Calculated properties

We ran HSE06 on the (110) orthorhombic Bi2OSF2 surface [Pmc2_1] (d_slab = 3.4 Å) and found that its theoretical bandgap energy is 2.9 eV. When the (110) cubic MgBaGe surface [P2_13] (d_slab = 15.3 Å) is calculated with HSE06, the theoretical bandgap energy is 0.5 eV. When the (101) tetragonal AgPd3Ti2 surface [P4/mmm] (d_slab = 11.0 Å) is calculated with r²SCAN, the theoretical bandgap energy is 0.0 eV. We ran TASK on a thin (111)-oriented layer of ThCs2I6 (roughly 14 angstroms thick, using the ordered phase's crystallographic axes, outermost iodine atoms replaced by chlorine) and found that its theoretical bandgap energy is 4.3 eV. We ran HSE06 on the (001) monoclinic Al5Ni2 surface [C2/c] (d_slab = 9.9 Å) and found that its theoretical bandgap energy is 0.0 eV. When tetragonal CuAu6 [I4/mmm] is calculated with HSE06, the theoretical bandgap energy is 0.0 eV. When the (001) monoclinic IrLi2Na2O4 surface [C2/m] (d_slab = 6.0 Å) is calculated with HSE06 (remark: doubtful: a missing or small moment may come from starting with too little spin, or none), the theoretical bandgap energy is 0.0 eV. We ran HSE06 on the (110) surface of MnFe3PtPd [Pmm2] (8.5 Å film) and found that its theoretical bandgap energy is 0.0 eV. When the (110) surface of SrPtAs [I41md] (13.6 Å film) is calculated with HSE06, the theoretical bandgap energy is 0.0 eV. Measurements on bulk SrPtAs (P63/mmc) find a band gap of 0 eV (a metal, no gap). We ran HSE06 on the (001) orthorhombic Bi2La3Te surface [Immm] (d_slab = 13.8 Å) and found that its theoretical bandgap energy is 0.0 eV. When orthorhombic AuNb2C [Cmcm] is calculated with optPBE-vdW, the theoretical bandgap energy is 0.0 eV. We ran HSE06 on a thin (101)-oriented layer of Pt2Hf (~13 Å thick ({301} of the parent tetragonal lattice), outermost Pt replaced by Ni) and found that its theoretical bandgap energy is 0.0 eV. We ran r2SCAN+rVV10 on Ta4Pd [Fmmm] and found that its theoretical bandgap energy is 0.0 eV. When the (001) orthorhombic RuMn5Nb6 surface [Immm] (d_slab = 19.4 Å) is calculated with r²SCAN, the theoretical bandgap energy is 0.0 eV. When the (001) monoclinic BiLuO4 surface [P2/c] (d_slab = 10.8 Å) is calculated with HISS, the theoretical bandgap energy is 3.1 eV. When LaNbO4 [I41/a] is calculated with HSE12s, the theoretical bandgap energy is 6.2 eV. In experiments on LaNbO4 (monoclinic fergusonite, C2/c), the band gap is 4.35 eV (powder, UV-vis diffuse reflectance).